Q: What does PET-MAD-S 1.6 (machine-learned potential) give for tetragonal stannous fluoride?
A: The formation energy is -2.41 eV per atom.
Experimentally, SnF2 (C2/c) has a formation enthalpy of -672.1 kJ/mol (at 298 K, by solution calorimetry).